hexagonal close-packed ruthenium / PBE0 / stiffness matrix element C33: 760 GPa / stiffness matrix element C44: 229 GPa / stiffness matrix element C66: 240 GPa; vs experimental value: C33 = 624 GPa, C44 = 189.2 GPa (hexagonal, single crystal, 293 K, ultrasonic), C66 = 187.5 GPa (hcp, 300 K)
rhombohedral praseodymium aluminate / r2SCANh / stiffness matrix element C33: 442 GPa / stiffness matrix element C44: 132 GPa / stiffness matrix element C66: 118 GPa
rock-salt ytterbium telluride / B3LYP / stiffness matrix element C33: 80.8 GPa / stiffness matrix element C44: 20.5 GPa / stiffness matrix element C66: 20.5 GPa
beta-brass (CuZn) / optB88-vdW / stiffness matrix element C33: 121 GPa / stiffness matrix element C44: 75.0 GPa / stiffness matrix element C66: 75.0 GPa; vs experimental value: C44 = 82.4 GPa (single crystal)
RbTi2(PO4)3 (space group R-3c) / DFT (r2SCAN) / stiffness matrix element C33: 241 GPa / stiffness matrix element C44: 85.9 GPa / stiffness matrix element C66: 52.7 GPa
perovskite calcium stannate / HSEsol / stiffness matrix element C33: 281 GPa / stiffness matrix element C44: 83.8 GPa / stiffness matrix element C66: 103 GPa
NaMnF3 (space group Pnma) / r2SCAN+rVV10 / stiffness matrix element C33: 96.7 GPa / stiffness matrix element C44: 21.2 GPa / stiffness matrix element C66: 28.3 GPa
sodium bromate (space group P213) / DFT-PBE / stiffness matrix element C33: 46.0 GPa / stiffness matrix element C44: 14.3 GPa / stiffness matrix element C66: 14.3 GPa; vs experimental value: C44 = 15.2 GPa (single crystal)